Task: estimate the r²SCAN result for Ni3Pd3Cd2 [P-6m2] (1 + 1 superlattice).
Answer: volume 14.6 Å³ per atom

Task: estimate the SG4 result for intermetallic Nb6TlIn [P-4m2, No. 115] ((2,2) superlattice).
Answer: volume 18.3 Å³ per atom

Task: estimate the optB88-vdW result for NaCl-type MgTe.
Answer: volume 27.2 Å³ per atom
When MgTe (P63mc) is measured, the volume is 32.42 Å³/atom (diffraction).

Q: What does GGA-PBEsol give for intermetallic Ba2Sr2Hg3Ga [Pm, No. 6] ((2,2) superlattice)?
A: The volume is 32.9 Å³ per atom.